DFT results

* wurtzite cadmium telluride: PBEsol+D3(BJ) volume 33.0 Å³ per atom [observed: CdTe (F-43m): volume 34.01 Å³/atom (diffraction)]
* A15 Nb₃Ir: DFT (r2SCAN) density of states within about 0.2 eV of the Fermi level 0.569 states/eV per atom
* CuIr₃ [Pm3̄m]: DFT (PBEsol) formation energy 0.23 eV per atom
* delta′-niobium nitride [P6₃/mmc], -1% biaxial strain in the (0001) plane: DFT (PBEsol) resistivity times mean free path, ρλ (in the basal plane) 25.09 10⁻¹⁶ Ω m², resistivity times mean free path, ρλ (along c) 17.02 10⁻¹⁶ Ω m², energy relative to the unstrained cell 4.915 meV/atom, mean in-plane stress, positive in tension -7.839 GPa
* Ti2MoAl5 [P4/mmm]: DFT (PBEsol) calculated band gap 0.00 eV
* BeHgS₂ [R3m], +2.4% uniaxial strain along [0001]: DFT (PBEsol) volume 19.3 Å³ per atom
* diyttrium carbide [R3̄m], at 3 GPa: DFT (PBEsol) resistivity times mean free path, ρλ (in the basal plane) 13.59 10⁻¹⁶ Ω m²
* Mg₄AgAu₃Sb₄ [P4̄3m]: PET-OMAD-S (machine-learned potential) bulk modulus 68 GPa
* LiCu₂Ge [Fm3̄m]: DFT (LDA) formation energy -0.21 eV per atom
* BN [P-6m2], -4.5% biaxial strain in the (0001) plane: non-SCC DFTB+LJ (tight binding) (remark: doubtful) mean electron effective mass 0.66 electron masses
* K3IO [Pm-3m]: DFT (PBEsol) shear modulus (Hill average) 14.26 GPa, Young's modulus (Hill average) 34.93 GPa, elastic constant C11 44.13 GPa, elastic constant C12 9.63 GPa, elastic constant C44 12.56 GPa
* rock-salt ZrN [Fm-3m], -1% biaxial strain in the (001) plane: CHGNet 0.3.0 (machine-learned potential) energy relative to the unstrained cell 1.288 meV/atom, mean in-plane stress, positive in tension -2.331 GPa